Simulation summary

DFT (r2SCAN) run on La₅YAg₄(101) surface (space group P4/mmm, No. 123), 11.0 Å thick finished: theoretical VBM–CBM gap = 0.0 eV
hybrid DFT (HSE06) run on SrCa₄Mg (space group P4/mmm, No. 123) finished: theoretical VBM–CBM gap = 0.0 eV
hybrid DFT (HSE06) run on NaLuSe2 (space group R-3m) finished: theoretical VBM–CBM gap = 2.8 eV
HSE06+D3(BJ) run on TaWS₃Se (space group Pm, No. 6), ultrathin sheet, 3-layer-thick film finished: theoretical VBM–CBM gap = 0.0 eV
hybrid DFT (HSE06) run on Mg₄Rh₃Cu(100) surface (space group I4/mmm, No. 139), 10.9 Å thick finished: theoretical VBM–CBM gap = 0.0 eV
hybrid DFT (HSE06) run on LiO₃(010) surface (space group Imm2, No. 44), 12.4 Å thick finished: theoretical VBM–CBM gap = 0.0 eV
hybrid DFT (HSE06) run on Rb3NiO2, (100) film, about 9 Å thick, with Cs for the outermost Rb finished: theoretical VBM–CBM gap = 1.1 eV
DFT (PBEsol) run on Nb₅Cr₄Fe(101) surface (space group P4/mmm, No. 123), 12.0 Å thick finished: theoretical VBM–CBM gap = 0.0 eV
hybrid DFT (HSE06) run on SrS₃(100) surface (space group Aea2, No. 41), 16.9 Å thick finished: theoretical VBM–CBM gap = 2.2 eV
evGW@r2SCAN run on BiPS (space group P1, No. 1) (remark: doubtful: the cells may differ in a second way, such as a distortion that only some of them made, so their differences needn't come from the stated change) finished: theoretical VBM–CBM gap = 0.8 eV
HSE12s run on Sn₂InSbTe₅ (space group Cmc2₁, No. 36), ultrathin sheet, 1L finished: theoretical VBM–CBM gap = 0.9 eV
HISS run on bowieite (Rh₂S₃), (010) surface, 11.9 Å thick finished: theoretical VBM–CBM gap = 0.9 eV; vs observed: bulk Rh2S3 (Pbcn): band gap 0.8 eV (300 K, thermal activation)
DFT (PBEsol) run on CaRhSn₂ (space group Cmcm, No. 63) finished: theoretical VBM–CBM gap = 0.0 eV
DFT (r2SCAN) run on Hf₃Mn₂Ag(110) surface (space group P4/mmm, No. 123), 8.8 Å thick finished: theoretical VBM–CBM gap = 0.0 eV
hybrid DFT (HSE06) run on Sc₄TiN₄(100) surface (space group I4/m, No. 87), 10.4 Å thick finished: theoretical VBM–CBM gap = 0.0 eV
r2SCAN+rVV10 run on Mg₃Hg₂Se₅(100) surface (space group I4̄m2, No. 119), 4.3 Å thick finished: theoretical VBM–CBM gap = 1.9 eV